wurtzite GaAs, (0001) in-plane biaxial strain of +3% by MACE-MPA-0 (machine-learned potential) (remark: without LO-TO splitting) -> top zone-centre optical mode 229 cm-1; vs measured: GaAs (P63mc): highest zone-centre phonon = 267 cm⁻¹ (nanostructure, Raman scattering at room temperature)
MgZnO2 [P-3m1], -1.2% uniaxial strain along [11-20] by rigid-ion Morse (force field) (remark: without LO-TO splitting) -> top zone-centre optical mode 725 cm-1
Ge$_{5}$Si$_{3}$ [No. 156] by GFN1-xTB (tight binding) (remark: without LO-TO splitting) -> top zone-centre optical mode 332 cm-1
SnPtS$_{4}$ [No. 12], (001) in-plane biaxial strain of -1.5% by PBE+D3(BJ) (remark: without LO-TO splitting) -> top zone-centre optical mode 333 cm-1
AgCuPdSb [No. 216] by WC (remark: without LO-TO splitting) -> top zone-centre optical mode 154 cm-1
Ag2HN [R3m] by PET-MAD-S 1.6 (machine-learned potential) (remark: without LO-TO splitting) -> top zone-centre optical mode 3237 cm-1
SrSn$_{2}$As$_{2}$ [No. 166], (0001) in-plane biaxial strain of +1.6% by revPBE+D3(BJ) (remark: without LO-TO splitting) -> top zone-centre optical mode 189 cm-1
AgTiCo$_{6}$C$_{2}$ [No. 123] by MACE-MPA-0 (machine-learned potential) (remark: without LO-TO splitting) -> top zone-centre optical mode 610 cm-1
InScO$_{3}$ [No. 194], in the InGaO$_{3}$ lattice by DFT-PBEsol (remark: without LO-TO splitting) -> top zone-centre optical mode 738 cm-1
SrCaZr2O6 [P4/mmm] by MACE-MPA-0 (machine-learned potential) (remark: without LO-TO splitting) -> top zone-centre optical mode 798 cm-1
WMoS$_{4}$, sheet, under an in-plane biaxial strain of +0.75% by PET-OMAD-S (machine-learned potential) (remark: without LO-TO splitting) -> top zone-centre optical mode 447 cm-1
B2 LaMg [No. 221], (110) in-plane biaxial strain of +0.5% by DFT-PBE (remark: without LO-TO splitting) -> top zone-centre optical mode 194 cm-1
MoWN2 [P-6] by SevenNet-l3i5 (machine-learned potential) (remark: without LO-TO splitting) -> top zone-centre optical mode 685 cm-1
tetragonal BaTiO$_{3}$ [No. 99], (001)-plane biaxial strain: +1.5%, cell clamped out of plane by PET-OMAD-S (machine-learned potential) (remark: without LO-TO splitting) -> top zone-centre optical mode 520 cm-1; vs measured: unstrained BaTiO3 (P4mm): highest zone-centre phonon = 515 cm⁻¹ (single crystal, Raman)
tetragonal ZrO$_{2}$, at a pressure of 4 GPa by DFT-PBE (remark: without LO-TO splitting) -> top zone-centre optical mode 637 cm-1; vs measured: ZrO2 (tetragonal, P42/nmc) at ambient pressure: highest zone-centre phonon = 648 cm⁻¹ (powder, Raman spectroscopy)
Pb$_{2}$SnTiO$_{6}$ [No. 123] by DFT-PBEsol (remark: without LO-TO splitting) -> top zone-centre optical mode 745 cm-1